Simulation summary

Formula, Space group, Case, Theory, Remark, Result, expt.
silver fluoride Ag₅F₆, C2/m, "point defect V_Ag⁰ (site 1 of 3), simulation box of 33 atoms", hybrid DFT (HSE06), -, density of states within about 0.4 eV of the Fermi level 0.326 states/eV per atom, -
Ru-In compound RuIn₃, P4₂/mnm, "(100) face, 7.0 Å thick film", r²SCAN+rVV10, -, calculated band gap 0.00 eV, -
Ag-Cu compound Ag₅Cu₄, P3̄m1, -, DFT (r2SCAN), -, density of states within about 0.4 eV of the Fermi level 0.278 states/eV per atom, -
P1 S3 Zn1, P1̄, "two-dimensional crystal, thickness 1 layer", HISS, doubtful, hole mass (harmonic mean over directions) 0.706 m_e, -
Ni7Ge2Si, I4/mmm, "(100) surface, 7.2 Å film", N12, doubtful: it includes the strain energy of another functional's geometry, surface energy 1.47 J/m2, -
Na-Bi compound Na₃Bi, P3̄c1, -, HISS, -, calculated widest gap near the Fermi level 0.484 eV; calculated gap between filled and empty levels 0.484 eV, "Na3Bi (6-layer polytype, P63/mmc): band gap 0.07 eV (film, 4 layers, 4.5 K, scanning tunnelling spectroscopy)"
Cd1 Pb3 Se3 Te1, R3m, "point defect Pb_Te⁰, simulation box of 32 atoms", DFT (PBEsol), "doubtful: the moment doesn't fit the electron count, so bands are partly filled on this k-mesh", calculated gap between filled and empty levels 0.000 eV; calculated widest gap near the Fermi level 0.202 eV, -
hafnium zirconium nitride HfZr₂N, R3̄m, -, DFT (PBEsol), -, calculated band gap 0.00 eV, -
Sr-Rh-Ga compound Sr₆RhGa₂, P6̄2m, -, hybrid DFT (HSE06), -, density of states within about 0.2 eV of the Fermi level 0.437 states/eV per atom, -
HfZrCu6, R-3, "(11-20) surface, 7.4 Å film", DFT (PBEsol), -, density of states within about 0.2 eV of the Fermi level 0.550 states/eV per atom, -
magnesium rhodium nickel nitride MgRh₂NiN, P4/mmm, "point defect Mn_Ni, on 1 of 6 sublattice sites", DFT (r2SCAN), doubtful: it includes the strain energy of another functional's geometry, substitution energy -0.68 eV, -
Pt-Cu-Al compound Pt₂CuAl, Pmmm, "point defect V_Pt⁰, 32-atom cell, μi = μi(pure element)", DFT (r2SCAN), -, defect formation energy 2.00 eV, -
F1 H2 K3(100) slab, Immm, 5.8 Å thick film, r²SCAN+rVV10, -, ionization energy 3.63 eV, -
FeNiZn2, P4mm, "neutral Fe vacancy, 32-atom cell", PBEsol+DMFT, -, largest lasting moment of a d shell in the paramagnet 1.994 μB; largest instantaneous moment of a d shell 2.396 μB, -
manganese gallium germanide MnGaGe, P4/nmm, "vanadium on the Ga site, on 1 of 8 sublattice sites", DFT (r2SCAN), doubtful, lattice constant a 4.048 Å; lattice constant c 5.868 Å; mean distance from the doped site to its 9 nearest neighbours 2.681 Å; change in volume per atom 0.525 %, -
tetragonal MnN, -, "point defect Cu_Mn, on 1 of 16 sublattice sites", hybrid DFT (HSE06), -, density of states within about 0.4 eV of the Fermi level 0.200 states/eV per atom; spin polarisation near the Fermi level 3.04 %; net spin moment of the cell 5.158 μB; largest spin moment on one atom 3.702 μB, -
plutonium telluride PuTe₂, P4/nmm, "(101) face, 7.8 Å thick film", BEEF-vdW, -, density of states within about 0.2 eV of the Fermi level 2.100 states/eV per atom; spin polarisation near the Fermi level 98.99 %; largest spin moment on one atom 5.322 μB, -
L12 Cu₃Zn(111) slab, -, 6.3 Å thick film, LDA (VWN), "doubtful: the k-mesh, or the interpolation on it, may be too coarse", density of states within about 0.2 eV of the Fermi level 0.385 states/eV per atom, -
tetragonal PdS, -, "point defect Cr_Pd (site 2 of 3), on 1 of 16 sublattice sites", r²SCAN+rVV10, -, net spin moment of the cell 4 μB; largest spin moment on one atom 3.424 μB, -
Cd7 S2 Se6 Sn1, P1, "point defect V_Cd⁰ (site 5 of 7), 32-atom cell, μi = μi(pure element)", PET-OMAD-S (machine-learned potential), -, defect formation energy 1.34 eV, -
Sc-W compound ScW, P4/nmm, "(100) face, 11.2 Å thick film", HISS, -, density of states within about 0.2 eV of the Fermi level 0.693 states/eV per atom, -
At1 Ca1 H1 O1(010) slab, C2/m, 10.4 Å thick film, LAK, -, ionization energy 5.66 eV, -
trigonal KInBr3, P-3, "Rb-for-K substitution (9-fold site), 1 in every 8 substituted", PET-OMat-S+D3(BJ) (machine-learned potential), -, substitution energy -0.07 eV, -
Ta-Co-Al compound Ta₂CoAl₃, P6₃/mmc, "point defect Oᵢ⁰, simulation box of 36 atoms", hybrid DFT (HSE06), -, density of states within about 0.4 eV of the Fermi level 0.436 states/eV per atom, -